Simulation summary

[r²SCAN] Sc2SiSb [Cmcm], (010) surface: γ_surf = 0.43 J/m^2
[HSE06] B2 C4 Ca1 [Amm2, no. 38]: calculated electronic band gap = 0.33 eV
[r²SCAN] Ga5 O12 Sb3 [Ia-3d, no. 230]: ΔHf = -1.66 eV per atom
[r²SCAN+rVV10] olivine-type Mg2SiS4 [Pnma, no. 62]: density = 2.46 g/cm^3, energy relative to the most stable decomposition products = -46 meV atom⁻¹, atomisation energy per atom = 4.30 eV per atom
[r²SCAN] C11 Sc4 Ti9 [C2/m, no. 12] (remark: the magnetic order is undecided): absolute value of the spin polarization at EF = 31 %
[the study of adsorption in BEEF-vdW (on RPBE's structures)] Ga1 Pt1 Ti1 (0001) surface [P6_3/mmc, no. 194]: Bayesian error estimate σ for the adsorption energy of carbon (BEEF-vdW) = 0.24 eV
[r²SCAN] C2 Hf3 Sn2 [P-3m1, no. 164]: density = 10.95 g/cm^3, atomisation energy per atom = 6.59 eV per atom, electronic density of states at the Fermi level N(EF) = 0.20 per eV per atom
[the filling of voids (a learned potential's choice of filling)] Fe1 K1 O10 Si4 [P2_12_12, no. 18], element: Li: lithium atoms accommodated per host formula unit = 1
[r²SCAN] Pd1 Ta2 W1 [P4/nmm, no. 129]: total magnetic moment per atom = 0.00 μB/atom
[r²SCAN+rVV10] B20 ruthenium monosilicide: shear modulus G = 117 GPa, tensile modulus = 300 GPa
[r²SCAN] LiCuSi2B12 [Pc]: energy relative to the most stable decomposition products = 27 meV atom⁻¹
[RPBE] Ga1 Ir2 Pt4 Th2 (001) surface [C2/m, no. 12]: hydrogen adsorption energy calculated with the RPBE functional = -0.20 eV, energy of adsorption of CH3 (GGA-RPBE) = 1.16 eV, energy of adsorption of H minus that of CH3 using the Hammer–Hansen–Nørskov revised PBE (RPBE) functional = -1.36 eV
[r²SCAN] As2 Hf5 Nb1 Si10 [P2_1/m, no. 11]: volume = 16.4 A^3/atom
[r²SCAN] TlPb7 [Fm-3m], (100) surface: γ_surf = 0.32 J/m^2
[r²SCAN] Sr2ZrGeO6 [R-3]: ΔHf = -3.05 eV per atom
[r²SCAN] LaNiO3 [Pnma]: volume = 11.3 A^3/atom; vs measured: LaNiO3 (R-3c): volume 11.30 Å³/atom (diffraction)
[r²SCAN] N6 Ta3 Y1 [P2_1/m, no. 11]: volume = 11.4 A^3/atom
[r²SCAN] Ga1 Os3 Sc2 [P6_3/mmc, no. 194]: ΔHf = -0.43 eV per atom
[r²SCAN+rVV10] Si6 Ta2 Ti1 [Cmcm, no. 63]: bulk elastic modulus = 158 GPa
[r²SCANh] CuMg23Cd7InO32 [Cm]: total magnetic moment per atom = 0.00 μB/atom
[band alignment in G0W0 (on r²SCAN's bands)] Cd1 Cl4 Li2 (310) surface [Fd-3m, no. 227]: G₀W₀ ionisation potential (IP) = 9.72 eV, electron affinity χ of the lowest-energy surface from G_0W_0 = 3.09 eV
[r²SCAN] Fe1 Mn2 N3 [Cmcm, no. 63]: ΔHf = -0.40 eV per atom
[r²SCAN] Ca1 La1 N3 (101) surface [I4_1md, no. 109] (remark: may be polar): γ_surf = 0.88 J/m^2
[PBEsol] Ga1 In3 Nb4 Pt4 (110) surface [P-43m, no. 215]: E_vac − EF = 4.31 eV
[r²SCAN] O4 Pt1 Zn2 [P2/c, no. 13]: volume = 11.2 A^3/atom
[r²SCAN] Al1 Co2 Fe5 [Pmma, no. 51]: largest site-resolved magnetic moment = 2.96 μ_B, spontaneous magnetization = 2.12 T, absolute value of the spin polarization at EF = 16 %, energetic preference for ferromagnetism over the lowest-lying alternative ordering = 25 meV per magnetic atom
[r²SCAN+U] F6 H3 Ni1 [P-1, no. 2]: volume = 11.4 A^3/atom
[the study of a defect (r²SCAN, against HSE06's band edges)] ordered GaSb0.5P0.5 [I-42d, no. 122], hydrogen interstitial defect: E_form (mid-gap Fermi level, growth conditions favoring the defect) = 2.02 eV
[r²SCAN+rVV10] Te3 Th1 Tl2 (0001) surface [P6_3/mcm, no. 193], same facet, different termination (remark: may be polar): γ_surf = 0.62 J/m^2
[r²SCAN+U] sodium ferrate [Fd-3m, no. 227]: ΔHf = -1.26 eV per atom; vs measured: Na2FeO4 (phase not stated): formation enthalpy -251 kcal/mol, or -1.55 eV/atom
[r²SCAN] Lu1 O6 Sc2 Y1 [R-3, no. 148]: ΔHf = -3.81 eV per atom
[r²SCAN] zinc diselenite [Pbcn, no. 60]: volume = 13.4 A^3/atom